Simulation summary

- monoclinic ZrO2 (P21/c), -2.25% biaxial strain in the (010) plane, other dimensions held: LDA directionally averaged hole effective mass (harmonic mean) 1.512 m₀, strain-induced change in total energy 13.34 meV atom⁻¹, mean in-plane normal stress in the tension-positive convention -8.331 GPa
- ZrTa2Co3B5 (P63/mmc): PBE mean atomic volume 11.4 Å³/atom
- SiGe5C2 (P3m1): rev-vdW-DF2 ρ 5.202 g/cm^3, mean NN distance 2.175 Å, lattice parameter a 3.234 Å, c lattice constant 14.63 Å, average distance from the Si site to the atoms in its nearest-neighbour shell 2.410 Å
- Ru6GeSn (R-3m): PBEsol mean atomic volume 14.4 Å³/atom
- cubic perovskite KNiF3, +1.2% uniaxial strain along [110]: PBE (remark: doubtful) directionally averaged hole effective mass (harmonic mean) 9.161 m₀
- TaSbS5 (I4mm): PBEsol mean atomic volume 33.0 Å³/atom
- SnGeSi14 (P-4m2): SevenNet-l3i5 (machine-learned potential) arithmetic mean of the Voigt and Reuss shear moduli 42.86 GPa, Hill Young's modulus EH 109.5 GPa, elastic constant C11 142.4 GPa, elastic constant C12 43.08 GPa, elastic constant C13 59.47 GPa, elastic constant C33 128.3 GPa
- SrHfSb2Te2 (P4mm): WC E_form -0.77 eV/atom
- Pt2Pd2GeSi3 (Pm): PBEsol E_form -0.64 eV/atom
- LiAgF4 (P21/c), +1.5% uniaxial strain along [100]: PBEsol maximum first-shell Ag–neighbour separation r_max 1.929 Å, strain averaged over the two transverse directions -0.463 %
- CdCl2 (Ibam): PBEsol theoretical band gap 2.99 eV [experimental value: CdCl2 (phase not stated): band gap = 6.7 eV (35 K, approximate, onset of interband transition above exciton peak, reflectance)]
- SnSe (Fm-3m), on the lattice of BiSe: PBE mean NN distance 3.078 Å, average Sn-site bond length (6 nearest neighbors) 3.078 Å
- ScV2N2Br (P-6m2): PBE lattice parameter a 3.122 Å, c lattice constant 9.390 Å, ρ 5.338 g/cm^3, mean NN distance 2.118 Å
- Ba2PbSnO6 (P4/mmm), +1% biaxial strain in the (001) plane: SevenNet-l3i5 (machine-learned potential) strain-induced change in total energy 2.358 meV atom⁻¹, mean in-plane normal stress in the tension-positive convention 2.373 GPa
- Zr4CAs4 (I4/mmm), at 6 GPa: PBEsol mean atomic volume 24.0 Å³/atom
- K2Mn2F7 (Imma): PBE+U net magnetic moment μ 0.82 μB/atom
- orthorhombic BaTiO3, -2% biaxial strain in the (100) plane: PET-OMAD-S (machine-learned potential) strain-induced change in total energy 6.136 meV atom⁻¹, mean in-plane normal stress in the tension-positive convention -4.081 GPa
- CeIr5 (P6/mmm), at 5 GPa: PBEsol mean atomic volume 16.8 Å³/atom [experimental value: CeIr5 (P6/mmm) at ambient pressure: volume = 17.43 Å³/atom (diffraction)]
- Nb3SnS8 (Imm2): r2SCAN+D3(BJ)-ATM (remark: doubtful) density of states within about 0.4 eV of the Fermi energy 0.516 states/eV per atom
- TiGeO4 (Cmmm): GLLB-SC theoretical band gap 3.07 eV
- BAlAs2 (P-3m1): r2SCAN (remark: without LO-TO splitting) highest-frequency Γ mode without LO–TO splitting 275 cm-1
- BiSbS3 (C2), +2% biaxial strain in the (001) plane: PBEsol theoretical band gap 0.84 eV
- Co2Al (P-3m1): EAM (force field) (remark: without LO-TO splitting) highest-frequency Γ mode without LO–TO splitting 347 cm-1
- InSbSeTe2, ultrathin sheet: PBE (remark: doubtful) IP 4.91 eV